DFT results

LDA run on zinc blende InP (space group F-43m), (1 1 0) surface, 10.5 Å film finished: valence band maximum below the vacuum level = 5.37 eV [expt.: ionisation energy = 5.69 eV ((110) face, photoelectric threshold)]